Simulation summary

Within r²SCAN, Al$_{5}$Cu$_{3}$Pt$_{2}$ (space group P4/mmm) ((001) plane strained biaxially by -0.75%) (remark: doubtful) is found to have an average DOS within approximately ±0.2 eV of the Fermi level of 0.243 states/eV per atom.

FeMgO$_{3}$ (space group R-3) (biaxially strained by +2% in the (0001) plane, cell otherwise fixed) was studied in GGA-PBE (remark: doubtful: the average over energy may be far from the value at the Fermi level itself, and can even change the other way), where its average DOS within approximately ±0.2 eV of the Fermi level equals 0.607 states/eV per atom.

NiSi2 (space group Fm-3m) was studied in DFT-LDA, where its average DOS within approximately ±0.2 eV of the Fermi level equals 0.295 states/eV per atom and its ⟨v$_{F}$⟩ equals 6.779 10⁵ m/s.

SnPbBa$_{2}$O$_{6}$ (space group P4/mmm) ((001) plane strained biaxially by +0.5%) was studied in r²SCAN (remark: doubtful), where its average DOS within approximately ±0.2 eV of the Fermi level equals 0.027 states/eV per atom.

Within GGA-PBEsol, LaNdCuO4 (space group I4mm) (remark: doubtful: the run may have ended in a false, metastable or unconverged electronic or spin state) is found to have an average DOS within approximately ±0.2 eV of the Fermi level of 1.821 states/eV per atom and a DOS spin polarization near E$_{F}$ of 95.76 %.

Within GGA-PBEsol, TlLi (space group Fd-3m) (in the unit cell of LiCd) is found to have an average DOS within approximately ±0.2 eV of the Fermi level of 0.166 states/eV per atom, an elastic tensor component C$_{11}$ of 66.68 GPa, an elastic tensor component C$_{12}$ of 71.99 GPa and an elastic tensor component C$_{44}$ of 28.67 GPa.

SnTiSe$_{3}$Te (space group P3m1) (in the unit cell of HfSnSe$_{3}$Te) was studied in PBE+D3(BJ) (remark: doubtful), where its average DOS within approximately ±0.2 eV of the Fermi level equals 0.169 states/eV per atom.

TeMoO$_{6}$ (space group P4/mmm) was studied in DFT-LDA (remark: doubtful), where its average DOS within approximately ±0.2 eV of the Fermi level equals 0.101 states/eV per atom.

An ultrathin sheet of Pd$_{5}$CoBr$_{2}$ was studied in WC, where its average DOS within approximately ±0.2 eV of the Fermi level equals 1.172 states/eV per atom, its DOS spin polarization near E$_{F}$ equals -50.17 % and its maximum local spin moment equals 2.336 μ_B.

Within RPBE, Al$_{2}$Ni (space group Immm) ((001) plane strained biaxially by -1.6%) is found to have an average DOS within approximately ±0.2 eV of the Fermi level of 0.286 states/eV per atom, a ⟨v$_{F}$⟩ of 7.454 10⁵ m/s, an E$_{strained}$ − E$_{unstrained}$ of 3.313 meV per atom and a mean biaxial stress (tension positive) of -1.954 GPa.

A sheet of Ge2S2TeSe (+1.6% biaxial strain in its plane) was studied in r²SCAN, where its average DOS within approximately ±0.2 eV of the Fermi level equals 0.276 states/eV per atom.

Within GGA-PBE, Hf2Mo2CN (space group Cmmm) is found to have an average DOS within approximately ±0.2 eV of the Fermi level of 0.599 states/eV per atom.

NiPdCo$_{2}$ (space group Cmmm) was studied in GGA-PBEsol, where its average DOS within approximately ±0.2 eV of the Fermi level equals 1.141 states/eV per atom, its ⟨v$_{F}$⟩ equals 3.124 10⁵ m/s, its DOS spin polarization near E$_{F}$ equals -74.62 %, its maximum local spin moment equals 1.751 μ_B, its free-carrier plasma energy averaged over all directions equals 6.709 eV and its directionally averaged resistivity–mean free path product equals 5.955 10⁻¹⁶ Ω m².

CsCl-type ZnAg was studied in WC, where its average DOS within approximately ±0.2 eV of the Fermi level equals 0.251 states/eV per atom and its ⟨v$_{F}$⟩ equals 14.00 10⁵ m/s.

Nb$_{2}$Ta$_{2}$AsP$_{3}$ (space group C2) (+2% [100] uniaxial strain, lateral dimensions fixed) was studied in GGA-PBE (remark: doubtful), where its average DOS within approximately ±0.2 eV of the Fermi level equals 0.109 states/eV per atom.

Ag$_{2}$AuIrLu$_{4}$ (space group R-3m) (-1.2% uniaxial strain parallel to [0001]) was studied in GGA-PBEsol, where its average DOS within approximately ±0.2 eV of the Fermi level equals 0.560 states/eV per atom, its E$_{strained}$ − E$_{unstrained}$ equals 1.245 meV per atom and its longitudinal stress in uniaxial tension (+) or compression (−) equals -1.710 GPa.

BP (space group P-6m2) (started as WC type) was studied in r²SCAN+rVV10, where its average DOS within approximately ±0.2 eV of the Fermi level equals 0.274 states/eV per atom, its ⟨v$_{F}$⟩ equals 16.27 10⁵ m/s and its energy difference ΔE with respect to the wurtzite phase equals 1444 meV per atom.

hcp elemental ruthenium ((10-10) plane strained biaxially by -1.6%) was studied in GGA-PBE, where its average DOS within approximately ±0.2 eV of the Fermi level equals 0.790 states/eV per atom, its ⟨v$_{F}$⟩ equals 6.834 10⁵ m/s, its E$_{strained}$ − E$_{unstrained}$ equals 15.07 meV per atom and its mean biaxial stress (tension positive) equals -11.32 GPa.

Within r²SCAN, AlNbTiC (space group P-6m2) (+2% uniaxial strain parallel to [0001]) is found to have an average DOS within approximately ±0.2 eV of the Fermi level of 0.331 states/eV per atom.

MgCu2-type Al$_{2}$Ca was studied in GGA-PBEsol, where its average DOS within approximately ±0.2 eV of the Fermi level equals 0.469 states/eV per atom, its Voigt–Reuss–Hill shear modulus equals 45.02 GPa, its E$_{VRH}$ equals 107.8 GPa, its elastic tensor component C$_{11}$ equals 118.1 GPa, its elastic tensor component C$_{12}$ equals 29.88 GPa and its elastic tensor component C$_{44}$ equals 45.64 GPa. As measured, it has a Young's modulus of 85.5 GPa (nanoindentation) and a C11 of 97 GPa.

Within GGA-PBEsol, indium metal (space group P6$_{3}$/mmc) is found to have an average DOS within approximately ±0.2 eV of the Fermi level of 0.417 states/eV per atom.

ScMo2Cr (space group P2/m) was studied in GGA-PBEsol, where its average DOS within approximately ±0.2 eV of the Fermi level equals 1.071 states/eV per atom and its ⟨v$_{F}$⟩ equals 3.503 10⁵ m/s.

Within GGA-PBEsol, Zintl phase sodium thallide ((110) plane strained biaxially by +3%) is found to have an average DOS within approximately ±0.2 eV of the Fermi level of 0.447 states/eV per atom and a ⟨v$_{F}$⟩ of 6.257 10⁵ m/s.

CuSn3O4 (space group P4mm) (-1% biaxial strain in the (001) plane) was studied in rev-vdW-DF2, where its average DOS within approximately ±0.2 eV of the Fermi level equals 0.207 states/eV per atom, its E$_{strained}$ − E$_{unstrained}$ equals 2.125 meV per atom and its mean biaxial stress (tension positive) equals -1.975 GPa.